Computed values

La6Ac2O10NF (space group Pm) / DFT-HSE06 / calculated band gap 3.8 eV
Rb4Sn2Te7 (space group C2) / r2SCAN+rVV10 / shear modulus 6 GPa / Young's modulus 17 GPa
Zr3ScN3 (space group #221) / DFT-r2SCAN (remark: the magnetic order is undecided) / largest atomic moment 0.07 μB / magnetisation 0.08 T / size of the spin polarisation at Fermi level 27 % / lead of parallel spins over the best other order 1 meV per magnetic atom
Ti12O25 (space group #12) / DFT-r2SCAN / bulk modulus 200 GPa
Ta3Ni5O12 (space group #148) / DFT-r2SCAN / shear modulus 59 GPa / Young's modulus 160 GPa
MnSn (space group Pnma) / DFT-r2SCAN / volume 20 Å³ per atom
ZrKO2 (space group #166) / DFT-r2SCAN / energy of formation -2.6 eV per atom
CsLi3I4 (space group Cmcm) / DFT-r2SCAN / calculated least direct gap 4.54 eV / calculated band gap with spin-orbit coupling 4.24 eV
V4Li5B10F2 (space group #166) / DFT-r2SCAN / volume 9 Å³ per atom
ReOs (space group Pmma) / DFT-r2SCAN / calculated band gap 0.0 eV
MgS2O3 (space group #62) / DFT-HSE06 / calculated least direct gap 5.65 eV
Ni2WC8N8 (space group #140) / DFT-r2SCAN / bulk modulus 37 GPa
Be2PCl (space group #33), (011) surface / DFT-r2SCAN / surface energy 0.4 J/m²
EuHf17(CN2)9N17F (space group P3m1) / DFT-r2SCAN / volume 12 Å³ per atom
BeRhMg2B5 (space group #55), (021) surface / DFT-r2SCAN (remark: perhaps lowered by a distortion) / surface energy 1.6 J/m²
clinopyroxene zinc metasilicate (space group #15) / DFT-r2SCAN / bulk modulus 87 GPa [measured: bulk modulus = 75 GPa (clinopyroxene HT-C2/c)]
BeCdS2 (space group #122) / DFT-r2SCAN / density 4.04 g/cm³ / energy above competing phases 36 meV/atom / cohesive energy 3.67 eV/atom
TcSc22CaSe24S24 (space group #1) / DFT-r2SCAN (remark: the magnetic order is undecided) / largest atomic moment 1.96 μB / magnetisation 0.02 T / lead of parallel spins over the best other order -0.8 meV per magnetic atom
Ac2BaO4 (space group #166), (01-12) surface / r2SCAN+rVV10 / surface energy 0.9 J/m²
AlInZnO4 (space group #63), point defect F(i) / the study of a defect (r2SCAN, against HSE06's band edges, with one trapped carrier's self-interaction removed) / defect's formation energy in mid-gap, under the growth that favours it 2.69 eV / mid-gap cost of interstitial F from its element -0.18 eV
Zr2Tb4N5 (space group #164), (01-12) surface / DFT-r2SCAN / surface energy 1.4 J/m²
Cu3Ir5Sc8Ba2 (space group #139) / DFT-r2SCAN / density 7.80 g/cm³ / energy above competing phases 46 meV/atom / cohesive energy 5.34 eV/atom / states at Fermi level 0.52 per eV per atom
ScP (space group F-43m) / DFT-r2SCAN / volume 26 Å³ per atom [measured: ScP (Fm-3m): volume = 18.74 Å³/atom (diffraction)]
Nb4Hf3Ba8O24 (space group #221) / DFT-HSE06 / calculated band gap 3.5 eV